Computed values

Within r2SCAN, the barium ruthenium oxide BaRu2O4 [P21/m, no. 11] (nonmagnetic calculation) is found to have a theoretical density of 6.82 g/cc and a cohesive energy of 5.24 eV atom⁻¹.
C3H3N3Cl4 [P1, no. 1] was studied in r²SCAN+D4, where its average volume per atom equals 15 Å^3/atom.
the lutetium copper magnesium sulfide LuCuMg3S5 [P3m1, no. 156] was studied in HSEsol, where its net magnetic moment μ equals 0.0 μ_B/atom.
Co3RuP2 [Pmn21] was studied in r²SCAN+rVV10, where its maximum on-site magnetic moment equals 1.46 Bohr magnetons, its net magnetization equals 0.49 T, its absolute value of the spin polarization at EF equals 49 % and its energy gain of the FM state over the most stable alternative spin configuration equals 9 meV per magnetic atom.
the strontium rhenium oxide SrReO3 [Imma, no. 74] was studied in BEEF-vdW, where its theoretical density equals 8.29 g/cc.
Cd2MnTiO6 [R3] was studied in PBE, where its average volume per atom equals 12 Å^3/atom.
NiMnF6 [I4/m] was studied in r²SCAN+U, where its ΔHf equals -2.4 eV atom⁻¹.
Within r²SCAN+rVV10, Y3Bi4O8Cl5 [P4mm] is found to have an average volume per atom of 17 Å^3/atom.
Within r2SCAN, the Zr-Ag compound Zr3Ag [Pm-3n, no. 223] is found to have a ΔHf of 0.0 eV atom⁻¹.
Ge3Mo4S11 [P3] was studied in r²SCAN+rVV10, where its ΔHf equals -0.7 eV atom⁻¹.
CuZn(OH)3Cl [P21/m, no. 11] was studied in r²SCAN+rVV10, where its net magnetic moment μ equals 0.0 μ_B/atom.
the lithium iron oxide Li2FeO3 [C2, no. 5] was studied in r2SCAN, where its average volume per atom equals 8 Å^3/atom.
Within HSE06, Hf2O [P-3m1] is found to have an average volume per atom of 15 Å^3/atom.
Within r²SCAN+rVV10, Zn2P2Se6 [P-31m] is found to have a net magnetic moment μ of 0.0 μ_B/atom.
Within DD-RSH-CAM with spin-orbit coupling, chalcopyrite AgInS2 [I-42d] is found to have a computed energy band gap of 1.9 eV. As measured, it has a band gap of 1.91 eV (chalcopyrite, 300 K, direct, unpolarised light, photoconductivity).
Within r²SCAN+U, the chromium fluoride CrF3 [Cmcm, no. 63] is found to have a ΔHf of -3.0 eV atom⁻¹. In the lab, CrF3 (hexagonal, R-3c) shows a formation enthalpy of -3.0031 eV/atom (298 K).
the lanthanum chromium oxide LaCrO3 [R-3c, no. 167] was studied in r²SCAN linear response, mean field, where its mean-field Néel temperature T_N from linear-response theory equals 323 K.
Within r2SCAN, the cobalt aluminum silicide Co2Al4Si [C2/m, no. 12] is found to have an average volume per atom of 14 Å^3/atom.
the iron oxide Fe2O3 [C2/m, no. 12] was studied in r²SCAN+U, where its ΔHf equals -1.5 eV atom⁻¹. In the lab, Fe2O3 (R-3c) shows a formation enthalpy of -822.16 kJ/mol (298 K).
Within r2SCAN, the potassium iron fluoride KFe2F6 [P4/mmm, no. 123] is found to have an average volume per atom of 14 Å^3/atom.
Ca3BiI3 [Pm-3m] was studied in HSE06, where its computed lowest direct bandgap equals 1.99 eV.
KAgO [I4/mmm] was studied in PBE, where its average volume per atom equals 23 Å^3/atom. Experimentally, it has a volume of 22.40 Å³/atom (diffraction).
Ti5Se3S7 [Cm] was studied in r²SCAN+rVV10, where its ΔHf equals -1.5 eV atom⁻¹.
the cesium gold chloride Cs2AuCl [P4/mmm, no. 123] was studied in HSE06, where its computed lowest direct bandgap equals 3.14 eV.
Within r2SCAN, the Sc-Pt-Be-Al compound Sc2Pt5Be2Al [P4/mbm, no. 127] is found to have an average volume per atom of 14 Å^3/atom.
Within HSE06, the lutetium actinium oxide LuAcO3 [R-3c, no. 167] is found to have a net magnetic moment μ of 0.0 μ_B/atom.
BiCuSeBr2 [Pnma, no. 62] was studied in HSE06+D3, where its ΔHf equals -0.5 eV atom⁻¹.
the Sc-Ir-Ag compound Sc2IrAg [Fm-3m, no. 225] was studied in PBE, where its average volume per atom equals 18 Å^3/atom.
Within r2SCAN, the actinium niobium oxide AcNbO4 [I41/a, no. 88] is found to have a −ΔE_rxn with Si(s) of 1.26 eV per Si atom and a first-step silicon uptake by weight of starting material of 9.5 %.
Within HSE06, the bismuth iridium selenide BiIrSe [P213, no. 198] is found to have a computed lowest direct bandgap of 1.61 eV.
Within PBE, Na4Si2As2O3 [P321, no. 150] is found to have a theoretical density of 2.74 g/cc, a ΔE vs. competing phases of 20 meV/atom and a cohesive energy of 4.04 eV atom⁻¹.
Within r2SCAN, PdRuF6 [R-3] is found to have a theoretical density of 5.09 g/cc, a ΔE vs. competing phases of -50 meV/atom and a cohesive energy of 3.74 eV atom⁻¹.